NaAuI4O12 (space group P1, triclinic) was studied in r2SCAN, where its volume equals 15.7 Å³/atom. As measured, it has a volume of 15.52 Å³/atom (293 K, diffraction). Ti4Li2N5 (space group P-3m1, trigonal) was studied in anisotropic Eliashberg theory in PBEsol, where its superconducting temperature by anisotropic Eliashberg theory equals 12.2 K. Within r2SCAN, PdK2Se2 (space group Immm, orthorhombic) is found to have a formation energy of -1.06 eV/atom. V2O5 (space group C2, monoclinic) was studied in r2SCAN, where its density equals 3.34 g/cm³, its energy above competing phases equals 40 meV/atom and its cohesive energy equals 5.80 eV/atom. In the lab, V2O5 (Pmmn) shows a density of 3.357 g/cm³ and a cohesive energy of 5.68 eV per atom (atomization enthalpy at 298 K, from measured heats, thermochemical cycle). Within a calculation of effective masses (r²SCAN on HSE06's structure, without spin-orbit coupling), CdSb2O6 (space group P-31m, trigonal) is found to have a hole mass in the lightest direction of 2.01 mₑ, a hole mass in the heaviest direction of 13.94 mₑ, a holes' distance to the next band at their edge of 0.31 eV, an electrons' least distance to the next band, among the states near their edge of 4.17 eV and a holes' least distance to the next band, among the states near their edge of 0.03 eV. Within r2SCAN, SrPd2H2 (space group P6/mmm) is found to have a density of 7.08 g/cm³, a cohesive energy of 3.38 eV/atom and a states at Fermi level of 0.224 per eV per atom. Within r2SCAN, Ga2Rh3Na (space group P6/mmm, hexagonal) is found to have a volume of 16.9 Å³/atom. Within PBEsol, for the best-conducting or the mean polarisation, Al2RuTc (space group Fm-3m, cubic) (wavelength: 633, thickness: 10) is found to have an energy of the lowest plasmon for the best-conducting or the mean polarisation of 2.35 eV. Ga2Ca4As2S3 (space group P-6m2, hexagonal) was studied in r2SCAN, where its formation energy equals -1.66 eV/atom. Within HSE06, orthorhombic TlI is found to have a calculated band gap of 2.62 eV. As measured, TlI (Cmcm) has a band gap of 2.8 eV. InAuTi6 (space group Pm-3, cubic) was studied in PBEsol with the coupling to phonons, where its Sommerfeld coefficient γ equals 37.10 mJ/(mol K²). Within r²SCAN+rVV10, AgSrP (space group P63/mmc, hexagonal) is found to have a density of 5.46 g/cm³, an energy above competing phases of -53 meV/atom and a cohesive energy of 3.78 eV/atom. Within phonons alone in PBEsol, with the spins held in order, at 300 K, L10 NiFe is found to have a phonon-limited mean free path of electrons at 300 K of 47.9 nm and a phonon-limited resistivity at 300 K of 2.68 μΩ cm. Experiment gives NiFe (Fm-3m) a resistivity of 45 μΩ cm. Within DD-r²SCANH with spin-orbit coupling, MgTeO4 (space group Cmmm, orthorhombic) is found to have a calculated band gap of 4.18 eV. Within r²SCAN+rVV10, Sr2FeH6 (space group Fm-3m) is found to have a formation energy of -0.60 eV/atom. Within PBEsol, PdLaH4 (space group Cmcm, orthorhombic) is found to have a volume of 10.3 Å³/atom. Within r2SCAN, Sn4IrMg (space group I4/mcm, tetragonal) is found to have a calculated band gap of 0.00 eV. K3Co(OH)6 (space group R-3c) was studied in r²SCAN+rVV10, where its density equals 2.72 g/cm³, its energy above competing phases equals 17 meV/atom and its cohesive energy equals 3.80 eV/atom. VNbCaO6 (space group P1, triclinic) was studied in PBEsol, where its volume equals 12.8 Å³/atom. Within r²SCAN+U, Mn2Li7O2F7 (space group I4/mmm, tetragonal) is found to have a calculated least direct gap of 3.33 eV. Within r2SCAN, KVO3 (space group Pbcm) (remark: without LO-TO splitting) is found to have a highest zone-center phonon of 1001 cm-1. Within phonons alone in PBEsol, at 300 K, ThCr2Si2-type Co2SrSi2 is found to have a mean free path of electrons at 300 K of 10.9 nm. Within r2SCAN, Au4Ta (space group I4/m, tetragonal) is found to have a volume of 17.3 Å³/atom. Within r²SCAN+D4, for the best-conducting or the mean polarisation, NiAs-type ZrTe is found to have an energy of the lowest plasmon for the best-conducting or the mean polarisation of 18.08 eV. Within r2SCAN, Pd2TbP2 (space group P-3m1, trigonal) (remark: 4f moments left out) is found to have a magnetic moment of 0.00 μB/atom. Measurements on Pd2TbP2 (I4/mmm) find a saturation moment per atom of 1.8 μB (single crystal, in a saturating field, 2 K, extraction magnetometry). Ca3AsN (space group Imma, orthorhombic) was studied in r²SCAN, of the electrons alone, where its birefringence equals 0.007 and its refractive index equals 2.737. Within r2SCAN, Sc3N2S (space group P-3m1, trigonal) is found to have a density of 4.06 g/cm³, an energy above competing phases of 29 meV/atom, a cohesive energy of 6.23 eV/atom and a states at Fermi level of 0.20 per eV per atom. CoThB4 (space group Cmmm, orthorhombic) was studied in PET-MAD, quasi-harmonic to first order, on a structure that the potential relaxed and DFT didn't, where its mean linear thermal expansion at 300 K by a learned potential equals 7.9 10⁻⁶/K, its mean linear thermal expansion from 300 to 1000 K by a learned potential equals 9.2 10⁻⁶/K, its mean Grüneisen parameter at 300 K by a learned potential equals 1.48, its thermal pressure coefficient at 300 K by a learned potential equals 4.30 MPa/K, its thermal expansion along a at 300 K by a learned potential equals 3.8 10⁻⁶/K and its thermal expansion along b at 300 K by a learned potential equals 4.6 10⁻⁶/K. Within HSE06, ThPbI6 (space group R3, rhombohedral) is found to have a calculated least direct gap of 4.08 eV. NiCaGe (space group P4/nmm, tetragonal) was studied in r2SCAN, where its formation energy equals -0.56 eV/atom. AlSb2S4Cl (space group C2/m, monoclinic) was studied in r²SCAN+rVV10 (remark: without LO-TO splitting), where its highest zone-center phonon equals 358 cm-1. Within r2SCAN, CoDy2As2 (space group P63/mmc, hexagonal) (non-spin-polarized) is found to have a formation energy of -1.20 eV/atom.